- ZrPtCoAl (space group F$\bar{4}$3m): DFT (r2SCAN) (remark: not the ground state) density of states within about 0.2 eV of the Fermi energy 0.210 states/eV per atom, average Fermi velocity 4.293 10⁵ m/s, spin polarization near the Fermi level 61.81 %, largest on-site spin moment 1.753 μB
- sodium zinc arsenate (space group I$\bar{4}$): DFT (r2SCAN) calculated band gap E$_g$ 3.67 eV
- Zr$_2$AuAg (space group I4/mmm): DFT (LDA) formation energy from the elements -0.36 eV per atom
- Ti$_2$AgAl$_3$ (space group P3m1): DFT (PBEsol) frequency of the lowest Γ-point optical mode (negative values denote imaginary frequencies) 55.41 cm^-1, phonon-limited in-plane resistivity ρ$_{ab}$ at 300 K 48.94 μΩ cm, ρ$_{ph}$(300 K) along c 93.07 μΩ cm, e-ph coupling constant 0.786, electronic MFP λ$_e$ (T = 300 K) 2.340 nm
- CoAlSi (space group P21/m): DFT (LDA) mean atomic volume 13.0 Å^3/atom
- Zr$_5$In (space group P$\bar{6}$2m): DFT (PBEsol) C33 176.8 GPa, C44 41.84 GPa, directionally averaged bare plasma frequency 2.396 eV, free-carrier plasma energy in the ab plane 2.332 eV, Drude plasma frequency for light polarized along c 2.519 eV, orientationally averaged ρλ figure of merit 21.63 10⁻¹⁶ Ω m²
- PtSeO$_4$ (space group I$\bar{4}$): DFT (PBEsol) Hill shear modulus 32.19 GPa, E$_{VRH}$ 79.67 GPa, C11 188.0 GPa, C12 -22.40 GPa, C13 31.38 GPa, C33 49.69 GPa
- ordered Nb$_2$Mo$_{0.5}$W$_{0.5}$CN$_2$ (space group Cm): DFT (LDA) formation energy from the elements -1.12 eV per atom
- KTlPb$_2$Br$_6$ (space group R3), fixed KTlSn$_2$Br$_6$ cell: DD-r2SCANH calculated minimum vertical band gap 4.319 eV
- ordered MgS$_{0.2}$Se$_{0.8}$ (space group I4/mmm), +0.75% (001) biaxial strain: evGW@r2SCAN calculated minimum vertical band gap 3.640 eV
- SrScAu$_2$Ga$_2$ (space group P$\bar{3}$m1), fixed SrYAu$_2$Ga$_2$ cell: DFT (PBEsol) (remark: without LO-TO splitting) highest phonon wavenumber at q = 0 (without LO–TO splitting) 201 cm^-1
- CdMg$_2$OTe$_2$ (space group C222): DFT (r2SCAN) density 5.219 g/cm^3, average nearest-neighbor distance 2.504 Å, length of lattice vector a 4.709 Å, unit-cell parameter b 6.265 Å, c lattice constant 9.324 Å, avg. NN distance at the O site (4 neighbors) 2.210 Å
- AlWN$_3$ (space group P2$_1$/m): PET-MAD-S 1.6 (machine-learned potential) Hill shear modulus 36.41 GPa, E$_{VRH}$ 91.40 GPa, Voigt-Reuss-Hill Poisson ratio ν$_{VRH}$ 0.255, polycrystalline P-wave velocity 4.159 km/s, polycrystalline transverse sound velocity 2.384 km/s, Debye temperature from elastic wave velocities 334.4 K
- MgAg$_2$SiS$_4$ (space group I$\bar{4}$2m): vdW-DF2 harmonic mean of the directional hole effective masses 1.217 m₀
- AgRuGa (space group Pmmm): hybrid DFT (HSE06) mean atomic volume 18.2 Å^3/atom
- ordered TiGa$_{0.5}$Al$_{1.5}$ (space group R$\bar{3}$m): DFT (PBEsol) formation energy from the elements -0.35 eV per atom
- Sc$_2$HfN (space group Immm): SG4 density of states within about 0.2 eV of the Fermi energy 0.816 states/eV per atom, average Fermi velocity 2.797 10⁵ m/s
- PdInBi (space group P6$_3$mc): MS-B86bl density of states within about 0.2 eV of the Fermi energy 0.485 states/eV per atom
- ZnTlAs$_3$O$_6$ (space group R3): hybrid DFT (HSE06) density 4.845 g/cm^3, average nearest-neighbor distance 1.847 Å, length of lattice vector a 9.449 Å, c lattice constant 7.853 Å, avg. NN distance at the Zn site (3 neighbors) 1.966 Å
- ordered CsLiS$_{0.5}$Se$_{0.5}$ (space group P4mm): DFT (PBEsol) Debye temperature from elastic wave velocities 205.8 K
- Sc$_2$Ni$_2$Ge (space group Immm), +3% (010) biaxial strain: DFT (r2SCAN) first-shell Ni bond distance (max.) 2.853 Å, ε$_⊥$ (normal to the (010) plane) -1.962 %
- ordered ZrS$_{0.5}$SeTe$_{0.5}$ (space group P3m1): r2SCAN+rVV10 frequency of the lowest Γ-point optical mode (negative values denote imaginary frequencies) 24.88 cm^-1
- SrCu2O2 (space group I41/amd), -2% uniaxial strain along [001]: DFT (r2SCAN) ⟨ε$_⊥$⟩ 1.079 %
- Cu$_3$Te$_2$ (space group R32): DFT (r2SCAN) calculated band gap E$_g$ 0.00 eV
- Li$_2$AcBS$_4$ (space group I$\bar{4}$2m): DFT (PBEsol) calculated band gap E$_g$ 1.75 eV
- Cs$_2$SrZnBr$_6$ (space group Fm$\bar{3}$m): r2SCAN+rVV10 formation energy from the elements -2.04 eV per atom
- MgHg4STe4 (space group I-4m2): N12 mean atomic volume 32.9 Å^3/atom
- ordered Na$_{0.5}$Cs$_{0.5}$SrCl$_3$ (space group R3), fixed NaSr$_2$TlCl$_6$ cell: DD-r2SCANH calculated minimum vertical band gap 8.615 eV
- rock-salt zinc oxide (space group Fm$\bar{3}$m): PBE0@PBE calculated band gap E$_g$ 3.41 eV; vs experiment: ZnO (P63mc): band gap = 3.24 eV (powder, diffuse reflectance)
- L21 ScCu$_2$Al: hybrid DFT (HSE06) mean atomic volume 14.9 Å^3/atom
- orthorhombic lanthanum tantalate, +3% (100) biaxial strain: DFT (PBEsol) (remark: without LO-TO splitting) highest phonon wavenumber at q = 0 (without LO–TO splitting) 803 cm^-1; vs experiment: unstrained LaTaO4 (P21/c): highest zone-centre phonon = 832 cm⁻¹ (polycrystal, 97.5% dense, infrared reflectivity fit)
- AgBS$_2$ (space group C2/c), -3% biaxial strain in (001), no Poisson relaxation: r2SCAN+D3(BJ) (remark: doubtful: it relaxed to a cell whose proportions differ from the given one's by over 8%) frequency of the lowest Γ-point optical mode (negative values denote imaginary frequencies) -33.31 cm^-1